First-principles data

| Formula | Symmetry | Case | Theory | Remark | Result | experimental value |
|---|---|---|---|---|---|---|
| InGa2AlO6 | R3 | +0.5% strain applied along the [1-100] axis | r²SCAN | doubtful | hole effective mass (harmonic mean over directions) 2.716 mₑ | - |
| Tl2SbCl | P-6m2 | - | rev-vdW-DF2 | - | heat of formation -0.26 eV per atom | - |
| PbZnS2 | R-3m | - | PET-MAD-S 1.6 (machine-learned potential) | - | V/N 21.0 A^3/atom | - |
| Cu2ZnZrS4 | I-4 | - | PBE | - | arithmetic mean of the Voigt and Reuss shear moduli 18.88 GPa; Young's modulus E in the Hill approximation 52.08 GPa; elastic stiffness coefficient c11 88.25 GPa; elastic stiffness coefficient c12 61.75 GPa; elastic stiffness coefficient c13 63.71 GPa | - |
| Te8O | C2 | - | PBEsol | without LO-TO splitting | highest optical phonon frequency at Γ 426 1/cm | - |
| MnSbO3 | P4mm | - | LDA | - | maximum local spin moment 3.226 μ_B | - |
| MgSn3O4 | P4mm | - | LDA | - | calculated lowest direct bandgap 1.725 eV | - |
| Janus SnSSe | - | +2.4% strain applied along the [11-20] axis | PBE+D3(BJ) | - | lowest ω_opt(Γ) (< 0 if imaginary) 139.3 1/cm | - |
| akimotoite (MgSiO3) | R-3 | -1.5% biaxial strain in the (0001) plane | r²SCAN | - | perpendicular strain ε_⊥ along the (0001) normal 0.671 % | - |
| HfSnSeS3 | - | isolated sheet, -0.8% in-plane uniaxial strain perpendicular to the shortest lattice vector | PBE | - | resulting in-plane strain in the transverse direction 0.144 % | - |
| Bi2RuFeO6 | R3 | - | RPBE | - | total magnetic moment per atom 0.40 Bohr magnetons per atom | - |
| CsCl-type CsBr | Pm-3m | - | PBEsol | - | calculated lowest direct bandgap 4.434 eV | band gap = 7.3 eV |
| InSe | R3m | ε_biax = +1.5% in the (0001) plane, all other strains zero | PBE+D3(BJ) | doubtful: the gap is so narrow that the bands may be crossed or inverted | calculated lowest direct bandgap 0.120 eV | unstrained InSe (rhombohedral, R3m): smallest direct gap = 1.35 eV |
| TiWO5 | Amm2 | - | CHGNet 0.3.0 (machine-learned potential) | - | lowest ω_opt(Γ) (< 0 if imaginary) -417.6 1/cm | - |
| YTaO4 | I-4m2 | constrained to the ScTaO4 lattice | WC | - | calculated band-gap energy 2.62 eV | unstrained YTaO4 (phase not stated): optical gap = 5.0 eV (luminescence excitation spectrum) |
| CdZnO2 | R3m | - | PET-OMat-S (machine-learned potential) | - | V/N 14.6 A^3/atom | - |
| ZnS | P63mc | ε_biax = +3% in the (0001) plane, all other strains zero | PBEsol | - | hole effective mass (harmonic mean over directions) 0.360 mₑ; strain energy 17.79 meV per atom; mean in-plane stress σ_∥ (positive = tensile) 4.955 GPa | unstrained ZnS (wurtzite, P63mc): hole mass = 0.6 m_e |
| TiNbAl6 | C2/m | - | PET-MAD-S 1.6 (machine-learned potential) | - | arithmetic mean of the Voigt and Reuss shear moduli 92.25 GPa; Young's modulus E in the Hill approximation 216.2 GPa | - |
| HfSi2C3 | P3m1 | - | r²SCAN+rVV10 | - | electronic density of states near the Fermi level (within about 0.2 eV) 0.281 states/eV per atom | - |
| MgCdZn2S4 | P3m1 | -1.5% strain applied along the [11-20] axis | PBE+D3(BJ) | - | hole effective mass (harmonic mean over directions) 0.549 mₑ; strain energy 0.970 meV per atom; axial stress under uniaxial loading (tensile positive) -0.990 GPa | - |
| Cs2SeBr3I3 | R3m | - | HSE06@PBE | - | calculated lowest direct bandgap 2.115 eV | - |
| NbNiAl2 | I-4m2 | - | PBEsol | - | electronic density of states near the Fermi level (within about 0.2 eV) 0.846 states/eV per atom; mean magnitude of the group velocity on the Fermi surface 2.953 10⁵ m/s | - |
| RbNi3Al8O17 | R3m | - | PBE+U | - | maximum local spin moment 1.450 μ_B | - |
| w-AlN | - | +2.4% strain applied along the [0001] axis | PBEsol | - | lattice parameter a 3.100 Å; lattice parameter c 5.103 Å; ρ_calc 3.206 g/cm3; mean nearest-neighbour (NN) spacing 1.896 Å; min. Al–1NN distance 1.896 Å; longest Al bond length in the first coordination shell 1.924 Å | unstrained AlN (P63mc): a = 3.11, c = 4.98 Å (bulk); unstrained AlN (point group 6mm, P63mc): density = 3.26 g/cm³ |